Simulation summary

## tetragonal Pt₃Cu [P4/mmm]
vdW-DF2 results
theoretical VBM–CBM gap: 0.00 eV

## tetragonal Y₅Cu₄Al [P4/mmm], (110) facet, 7.3 Å thick layer
HSE06 results
theoretical VBM–CBM gap: 0.00 eV

## YPtZnAl2 [I4mm], (100) surface, 6.1 Å film
HSE06 results
theoretical VBM–CBM gap: 0.00 eV

## tetragonal Hf₅NbRu₄ [P4/mmm], (110) facet, 9.1 Å thick layer
HSE06 results
theoretical VBM–CBM gap: 0.00 eV

## rhombohedral MgPb₃S₂Se₂ [R3̄m], (101̄0) facet, 4.7 Å thick layer
r2SCAN+rVV10 results
theoretical VBM–CBM gap: 1.92 eV

## trigonal CsTlZn₂Sb₂ [P3̄m1], (112̄0) facet, 9.0 Å thick layer
HISS results
theoretical VBM–CBM gap: 1.19 eV

## MgZn3SeTe3 [Pmm2]
HSE06 results
theoretical VBM–CBM gap: 2.32 eV

## L12 TiRh₃, (111) facet, 11.0 Å thick layer
HSEsol results
theoretical VBM–CBM gap: 0.00 eV
measured: bulk TiRh3 (Pm-3m): band gap 0 eV (a metal, no gap)

## InGa3AlAs3Sb2 [Cm]
GGA-PBEsol results
theoretical VBM–CBM gap: 0.00 eV

## monoclinic AgAlSSe [Cc]
HSE06 results
theoretical VBM–CBM gap: 2.73 eV

## rhombohedral Nb₂CSe₂ [R3̄m], two-dimensional crystal, thickness of 2 layers
HSE12s results
theoretical VBM–CBM gap: 0.00 eV

## MgSc2SnO6, (10-10) film, about 9 Å thick (on the ordered crystal's own axes)
HSE06 results
theoretical VBM–CBM gap: 2.55 eV

## tetragonal ScZrInGa [P4mm], (110) facet, 4.3 Å thick layer
r²SCAN results
theoretical VBM–CBM gap: 0.00 eV

## Sr2Ni3 [Immm], (100) surface, 8.4 Å film
LDA results
theoretical VBM–CBM gap: 0.00 eV

## tetragonal Y₂Pd₂Al [P4/mbm]
HSE06 results
theoretical VBM–CBM gap: 0.00 eV

## trigonal RaAs₂O₆ [P3̄1m]
HISS results
theoretical VBM–CBM gap: 6.16 eV

## triclinic CuCo₂As₂O₈ [P1̄], (001) facet, 12.4 Å thick layer
r2SCAN+rVV10 results
theoretical VBM–CBM gap: 0.27 eV

## Au2GeSb [Pmmn], (001) surface, 14.8 Å film
r²SCAN results
theoretical VBM–CBM gap: 0.00 eV

## rhombohedral ordered GeSe₀.₅Te₀.₅ [R3m]
GW (G0W0 from r2SCAN) results
theoretical VBM–CBM gap: 0.58 eV

## trigonal BeZn₂Te₃ [P3m1], (112̄0) facet, 6.3 Å thick layer
TASK results
theoretical VBM–CBM gap: 2.54 eV

## orthorhombic GeO₂ [Pna2₁], (010) facet, 14.3 Å thick layer
HSE06 results
theoretical VBM–CBM gap: 4.05 eV
measured: bulk GeO2 (rutile, P42/mnm): band gap 4.68 eV

## rhombohedral Tl₂ZrBr₆ [R3̄]
HISS+SOC results
theoretical VBM–CBM gap: 3.94 eV

## orthorhombic ordered In₀.₂Al₀.₈As₀.₆Sb₀.₄ [Imm2], (010) facet, 6.3 Å thick layer
GGA-PBEsol results
theoretical VBM–CBM gap: 0.00 eV

## orthorhombic WTi₃O₈ [Immm], (001) facet, 10.0 Å thick layer
r²SCAN results
theoretical VBM–CBM gap: 0.00 eV

## orthorhombic ordered CdSe₀.₂Te₀.₈ [Imm2]
HISS results
theoretical VBM–CBM gap: 1.69 eV
measured: CdSe0.2Te0.8 (alloy, F-43m): band gap 1.43 eV (photoluminescence)

## post-perovskite MgSiO₃, (110) facet, 10.3 Å thick layer
HISS results
theoretical VBM–CBM gap: 6.18 eV
measured: bulk MgSiO3 (enstatite, Pbca): band gap 8.8 eV (300 K, normal-incidence specular reflectance)

## monoclinic Sn₂S₃ [C2/m]
LDA results
theoretical VBM–CBM gap: 0.00 eV
measured: Sn2S3 (Pnma): band gap 1.1 eV (single crystal, 300 K, indirect, XPS and IPES)

## double perovskite Sc₂MnNiO₆, (010) facet, 8.0 Å thick layer
r2SCAN+rVV10 results
remark: not the ground state
theoretical VBM–CBM gap: 1.24 eV

## IrCoGe2 [Fm-3m]
HSE06 results
theoretical VBM–CBM gap: 0.00 eV

## tetragonal SnZn₂Sb₂ [I4cm], (100) facet, 12.5 Å thick layer
HSE06 results
theoretical VBM–CBM gap: 0.00 eV

## orthorhombic InGa₂P₂Sb [Imm2], (010) facet, 8.2 Å thick layer
r²SCAN results
theoretical VBM–CBM gap: 0.49 eV

## rhombohedral CsRb₂Ag₃BiSb [R3m]
r²SCAN results
theoretical VBM–CBM gap: 1.40 eV